Computed values

1. Pb$_{3}$ZnSeTe$_{3}$ (Pm, no. 6), on the lattice of Hg3ZnSeTe3: MACE-MPA-0 (machine-learned potential) (remark: without LO-TO splitting) highest Γ-point phonon frequency 183 cm-1
2. Na$_{2}$CdGeSe$_{4}$ (I$\bar{4}$2m, no. 121): DFT-PBEsol (remark: doubtful) static ε$_{r}$ 15
3. ZrNbMoN3 (P-3m1): MS-PBEl V/N 11 A^3/atom
4. PbBiO$_{2}$F (P2$_{1}$/m, no. 11): DFT-PBEsol formation enthalpy -1.6 eV atom⁻¹
5. Ga$_{3}$Al$_{2}$AsSb$_{4}$ (Imm2, no. 44): DFT-HSE06 distance from As to its farthest first-shell neighbor 2.539 Å
6. BaCaZn$_{2}$Ge$_{2}$ (P$\bar{3}$m1, no. 164): BEEF-vdW V/N 25 A^3/atom
7. Zr$_{3}$Mo$_{3}$N$_{4}$ (R32, no. 155): DFT-PBEsol bulk modulus K 266 GPa
8. CS$_{2}$ (R$\bar{3}$c, no. 167): PET-MAD-S 1.6+D3(BJ) (machine-learned potential) (remark: without LO-TO splitting) highest Γ-point phonon frequency 1568 cm-1; vs measured: CS2 (Cmce): highest zone-centre phonon 1530 cm⁻¹ (ATR infrared)